First-principles data

[DFT (r2SCAN)] Li5YS4 [P2/m]: net moment = 0.00 μB/atom
[DFT (r2SCAN)] AgPd2Se3 [P-3m1]: net moment = 0.00 μB/atom
[DFT (r2SCAN)] Ga2Si2O7 [C2/c]: net moment = 0.00 μB/atom
[vdW-DF3-opt2] Ta2Te [P4/nmm]: net moment = 0.00 μB/atom
[DFT (r2SCAN)] TbCu4In [F-43m] (remark: 4f moments left out): net moment = 0.00 μB/atom
[DFT (r2SCAN)] SrCdSb2 [P4/nmm]: net moment = 0.00 μB/atom
[hybrid DFT (HSE06)] Ca3N2 [R-3c]: net moment = 0.00 μB/atom
[r2SCAN+rVV10] RbSc3Te4 [P63/mmc]: net moment = 0.00 μB/atom
[DFT (r2SCAN)] HoCo2Ge2 [I4/mmm] (remark: 4f moments left out): net moment = 0.00 μB/atom; vs experiment: saturation moment per atom 1.78 μB (in a saturating field, along c, 1.85 K, SQUID magnetization isotherm up to 70 kOe)
[hybrid DFT (HSE06)] K2Cd3GeP4 [Cm]: net moment = 0.00 μB/atom
[optB86b-vdW] InSiS3 [P-31m]: net moment = 0.00 μB/atom
[hybrid DFT (HSE06)] AgBiOTe [P4/nmm]: net moment = 0.00 μB/atom
[DFT (r2SCAN)] Sr3P4 [Fdd2]: net moment = 0.00 μB/atom
[DFT (r2SCAN)] ErB2C2 [P4/mbm] (remark: 4f moments left out): net moment = 0.00 μB/atom
[PBE0] ZrSnF6 [P2/c]: net moment = 0.00 μB/atom
[DFT (r2SCAN)] Ce2PSe [I41/amd] (remark: the magnetic order is undecided): net moment = 0.55 μB/atom
[DFT (r2SCAN)] Ba2Cd17 [R-3m]: net moment = 0.00 μB/atom
[DFT (r2SCAN)] AgPS [Pnma]: net moment = 0.00 μB/atom
[optB86b-vdW] Ba2Al [C2/m]: net moment = 0.00 μB/atom
[r2SCAN+rVV10] 1T-NbTe2 [P-3m1] (remark: the magnetic order is undecided): net moment = 0.00 μB/atom
[DFT (r2SCAN)] V4FeGa [C2/m]: net moment = 0.23 μB/atom
[hybrid DFT (HSE06)] Na3TeF [Pm-3m]: net moment = 0.00 μB/atom
[DFT (r2SCAN)] Hf6FeGa2 [P-62m]: net moment = 0.00 μB/atom
[DFT (r2SCAN)] ScMg2Zn [F-43m]: net moment = 0.00 μB/atom
[r2SCAN+rVV10] Li2HfAs2 [P-3m1]: net moment = 0.00 μB/atom
[DFT (r2SCAN)] Ba4In2Te2Se5 [Imm2]: net moment = 0.00 μB/atom
[DFT-LDA] LaZn9Al2 [I41/amd]: net moment = 0.00 μB/atom
[DFT (r2SCAN)] Ca3Ni4Ga4 [I-43m]: net moment = 0.00 μB/atom
[r2SCAN+rVV10] Hg2Tl7 [C2/m]: net moment = 0.00 μB/atom
[r2SCAN+U] CuTa2O6 [P42/mnm]: net moment = 0.00 μB/atom
[r2SCAN+rVV10] AlSnF5 [Immm]: net moment = 0.00 μB/atom
[r2SCAN+rVV10] VSb3O7 [P-1]: net moment = 0.00 μB/atom